Simulation summary

VHfCN (P4/mmm); DFT (PBEsol); theoretical density: 10.16 g/cm3; mean nearest-neighbour distance: 2.140 Å; cell length a: 3.123 Å; c: 4.281 Å; V-site bond length averaged over the 6 nearest neighbours: 2.186 Å
Heusler Co2FeIn (Fm-3m); DFT (PBE); theoretical density: 8.985 g/cm3; mean nearest-neighbour distance: 2.587 Å; cell length a: 5.975 Å; In-site bond length averaged over the 8 nearest neighbours: 2.587 Å [observed: a = 5.716 Å (diffraction)]
Li8TiGeO8 (Amm2); DFT (PBE); theoretical density: 2.800 g/cm3; mean nearest-neighbour distance: 1.877 Å; cell length a: 6.142 Å; lattice constant b: 7.912 Å; c: 7.422 Å; Ti-site bond length averaged over the 4 nearest neighbours: 1.838 Å
CaC2-type barium acetylide; r2SCAN meta-GGA; theoretical density: 3.865 g/cm3; mean nearest-neighbour distance: 1.835 Å; cell length a: 4.375 Å; c: 7.242 Å; Ba-site bond length averaged over the 10 nearest neighbours: 3.124 Å [observed: density 3.9 g/cm³ (X-ray density), a = 4.4, c = 7.04 Å (CaC2 type)]
WHfSSe3 (P3m1); PBE+D3(BJ); theoretical density: 8.243 g/cm3; mean nearest-neighbour distance: 2.561 Å; cell length a: 3.422 Å; c: 12.54 Å; Hf-site bond length averaged over the 6 nearest neighbours: 2.582 Å
La5Pb3Br (P63/mcm); DFT (PBEsol); theoretical density: 8.320 g/cm3; mean nearest-neighbour distance: 3.238 Å; cell length a: 9.691 Å; c: 6.852 Å; Br-site bond length averaged over the 8 nearest neighbours: 3.175 Å
rock-salt indium(III) phosphide; DFT (PBEsol); theoretical density: 5.959 g/cm3; mean nearest-neighbour distance: 2.728 Å; cell length a: 5.457 Å; P-site bond length averaged over the 6 nearest neighbours: 2.728 Å [observed: InP (cubic, F-43m): density 4.81 g/cm³ (300 K)]
indium(III) fluoride (Pm-3m), -3% biaxial strain in the (110) plane; DFT (PBE); theoretical density: 3.998 g/cm3; mean nearest-neighbour distance: 2.065 Å; shortest In–neighbor distance in the first coordination shell: 2.034 Å; maximum first-shell In–neighbour separation r_max: 2.096 Å; relative change in the (110) interplanar spacing: 2.882 % [observed: unstrained InF3 (hexagonal, R-3c): density 4.39 g/cm³ (298 K)]